{"formula": "GdPtSb", "sg": "F-43m", "case": "at 600 K", "xc": "r2SCAN", "median mean free path of heat carriers [nm]": 10, "v_median of heat-carrying phonons [km s⁻¹]": 1.9, "median lifetime of heat-carrying phonons [ps]": 5.6}
{"formula": "LaLuO3", "sg": "R-3", "case": "T = 300 K", "xc": "r2SCAN", "a-axis lattice thermal conductivity of a single 100 nm grain [W m-1 K-1]": 4.1, "phonon thermal conductivity in the b direction inside one 100 nm grain [W m-1 K-1]": 4.1, "κL along c in a single 100 nm grain [W m-1 K-1]": 3.4}
{"formula": "Nb3Si(PO4)6", "sg": "R3", "xc": "HSE06", "electronic dielectric constant": 3.21, "refractive index n": 1.79, "birefringence Δn": 0.014, "below-bandgap Fresnel reflectance": 0.081, "αel [Å³ per formula unit]": 46.5}
{"formula": "Al4(P2S6)3", "sg": "C2", "xc": "r2SCAN+rVV10", "average on-site IFC (Al) [N/m]": 123, "average on-site IFC (P) [N/m]": 392, "average on-site IFC (S) [N/m]": 164}
{"formula": "Ba2MgB6O12", "sg": "R-3", "case": "electron carriers", "xc": "HSE06 + spin-orbit coupling", "thermopower S with 1e+18 carriers/cm³ at 900 K [μV/K]": -571, "thermopower S with 1e+19 carriers/cm³ at 900 K [μV/K]": -374, "thermopower S with 1e+20 carriers/cm³ at 900 K [μV/K]": -192, "thermopower S with 1e+21 carriers/cm³ at 900 K [μV/K]": -93}
{"formula": "Ba3V2Se8", "sg": "R-3m", "xc": "r2SCAN+rVV10", "energy above the convex hull [meV per atom]": 14, "cohesion energy [eV atom⁻¹]": 4.44, "crystal density [g cm⁻³]": 5.00}
{"formula": "LaCuOS", "sg": "P4/nmm", "case": "electron carriers", "xc": "HSE06 + spin-orbit coupling", "thermopower S with 1e+18 carriers/cm³ at 300 K [μV/K]": -469, "thermopower S with 1e+19 carriers/cm³ at 300 K [μV/K]": -274, "thermopower S with 1e+20 carriers/cm³ at 300 K [μV/K]": -104, "thermopower S with 1e+21 carriers/cm³ at 300 K [μV/K]": -38}
{"formula": "Mg3PN", "sg": "P4/mbm", "case": "p-type carriers", "xc": "HSE06 + spin-orbit coupling", "thermopower S with 1e+18 carriers/cm³ at 300 K [μV/K]": 477, "thermopower S with 1e+19 carriers/cm³ at 300 K [μV/K]": 285, "thermopower S with 1e+20 carriers/cm³ at 300 K [μV/K]": 119, "thermopower S with 1e+21 carriers/cm³ at 300 K [μV/K]": 37}
{"formula": "CdGa2SnAs4", "sg": "I-42m", "case": "T = 600 K", "xc": "r2SCAN+rVV10", "lattice component of thermal conductivity (κl) [W m-1 K-1]": 5.1, "lattice thermal conductivity without isotope scattering [W m-1 K-1]": 5.1, "lattice thermal conductivity including grain-boundary scattering (100 nm grains) [W m-1 K-1]": 2.9, "phononic thermal diffusivity [mm²/s]": 3.1, "volumetric heat capacity at constant volume [MJ/(m³ K)]": 1.62, "heat-capacity-weighted mean anharmonic linewidth relative to frequency (%)": 2.2}
{"formula": "NaLaCoWO6", "sg": "P21", "xc": "r2SCAN+U", "vibrational Helmholtz free energy at 50 K [meV per atom]": 60, "vibrational Helmholtz free energy at 100 K [meV per atom]": 58, "vibrational Helmholtz free energy at 200 K [meV per atom]": 47, "vibrational Helmholtz free energy at 298 K [meV per atom]": 28, "vibrational Helmholtz free energy at 600 K [meV per atom]": -68, "vibrational Helmholtz free energy at 1000 K [meV per atom]": -252}
{"formula": "Ba2CaGa2As4", "sg": "C2/m", "case": "electron carriers", "xc": "r2SCAN + spin-orbit coupling", "remark": "The undoped crystal's own electrons and holes change the coefficient by 10 μV/K or more up to 10¹⁸ per cm³ at 300 K, up to 10¹⁹ at 600 K and up to 10²⁰ at 900 K, and the second set's often at heavier doping and lower temperature too. Those values hang on the gap, and on giving electrons and holes the same relaxation time. r2SCAN usually makes a gap too narrow. HSE06 gives these bands a gap of 0.52 eV", "thermopower S with 1e+18 carriers/cm³ at 900 K [μV/K]": -89, "thermopower S with 1e+19 carriers/cm³ at 900 K [μV/K]": -109, "thermopower S with 1e+20 carriers/cm³ at 900 K [μV/K]": -174, "thermopower S with 1e+21 carriers/cm³ at 900 K [μV/K]": -38}
{"formula": "Ba4TeSe3", "sg": "Pmmm", "case": "T = 600 K", "xc": "r2SCAN+rVV10", "κph ∥ a [W m-1 K-1]": 2.2, "lattice thermal conductivity along [010] [W m-1 K-1]": 2.2, "lattice thermal conductivity κl in the c direction [W m-1 K-1]": 2.1}
{"formula": "NbO(PO4)", "sg": "P4/n", "case": "at 600 K", "xc": "r2SCAN", "cubic-to-harmonic force ratio in percent at classical thermal displacements": 18, "four-phonon scattering as a percentage of all scattering of heat-carrying phonons": 23, "percent of lattice heat conduction due to interband phonon tunneling": 9}
{"formula": "Cu2O(SeO3)-II", "xc": "r2SCAN and HSE06", "highest LO frequency of the IR-active modes [cm^-1]": 814}
{"formula": "CuZn2AlTe4", "sg": "I-42m", "xc": "r2SCAN+rVV10", "percent change in lattice parameter a per 1% change in volume": 0.34, "Δc/c (%) per 1% ΔV/V": 0.32}
{"formula": "UTi2O6", "sg": "C2/m", "xc": "r2SCAN+U", "ΔEf [eV atom⁻¹]": -3.4, "experiment": "formation enthalpy -2978 kJ/mol (for the composition U₀.₉₇Ti₂.₀₃O₆, at 298 K, by oxide melt solution calorimetry)"}